Computed values

Al$_{3}$PAs$_{2}$ (P3m1, no. 156); PBEsol; reciprocal of the direction-averaged inverse hole effective mass 0.283 m₀
AlSc$_{5}$GaN$_{7}$ (Cm, no. 8); PBEsol; volumetric mass density 4.707 g cm⁻³; average nearest-neighbour interatomic distance 2.158 angstrom; lattice constant a 10.24 angstrom; unit-cell edge length b 3.111 angstrom; lattice parameter c 9.343 angstrom; conventional unit cell angle β 95.79 °
strontium tin oxide (Imma, no. 74); r²SCAN+D3(BJ) (remark: doubtful: it includes the strain energy of another functional's geometry); E − E(Pm-3m) -32.07 meV atom⁻¹
In$_{4}$SbAs$_{3}$ (P-43m, no. 215), biaxially strained by +3% in the (001) plane; PBEsol; computed energy gap 0.0 eV
cubic perovskite caesium lead bromide; PBE; volume 43 Å^3/atom [experimental value: volume 40.45 Å³/atom (diffraction)]
rock-salt sodium bromide, at 2 gigapascals; PET-OMAD-S+D3(BJ) (machine-learned potential); volume 23 Å^3/atom [experimental value: NaBr (Fm-3m) at ambient pressure: volume 26.64 Å³/atom (diffraction)]
WTiO$_{4}$ (Imm2, no. 44); r²SCAN+D3(BJ)-ATM; mean density of states in a window of roughly ±0.2 eV centred on E$_{F}$ 0.283 states/eV per atom
In$_{2}$SeS, 2D sheet, biaxial strain ε$_{∥}$ = +1%; PBE (remark: doubtful); IP 6.2 eV
Sn2Ge3SiN8 (Cm); PBEsol; wavenumber of the lowest-lying optical phonon at the Brillouin zone centre (negative if imaginary) 124.9 cm-1
Ge$_{2}$InGaTe$_{5}$ (P3m1, no. 156); PET-OMat-S (machine-learned potential) (remark: doubtful: it includes the strain energy of another functional's geometry); E$_{form}$ -0.2 eV atom⁻¹
spinel CuRh4FeS8 (F-43m); PBEsol; E$_{form}$ -0.5 eV atom⁻¹
In$_{3}$PAsSb (Cm, no. 8), uniaxially strained by +1.5% along [100]; r2SCAN; volume 30 Å^3/atom
LuScTa$_{2}$Se$_{8}$ (Cm, no. 8), biaxially strained by +3% in the (010) plane; MACE-MPA-0+D3(BJ) (machine-learned potential); strain energy per atom 7.194 meV atom⁻¹; half-trace of the in-plane stress tensor (compression negative) 1.486 GPa
vacancy-ordered double perovskite Cs2SnCl6 (Fm-3m), +2.4% uniaxial strain along [001], other dimensions held; MACE-MPA-0 (machine-learned potential); strain energy per atom 1.036 meV atom⁻¹; uniaxial stress σ (positive in tension) 0.364 GPa
famatinite Cu$_{3}$SbS$_{4}$ (I-42m, no. 121), biaxially strained by +3% in the (100) plane; LDA; volume 19 Å^3/atom [experimental value: unstrained Cu3SbS4 (I-42m): volume 19.49 Å³/atom (diffraction)]
GdNi$_{2}$In$_{7}$ (I4/mmm, no. 139); PBE+U; maximum local spin moment 6.950 μ_B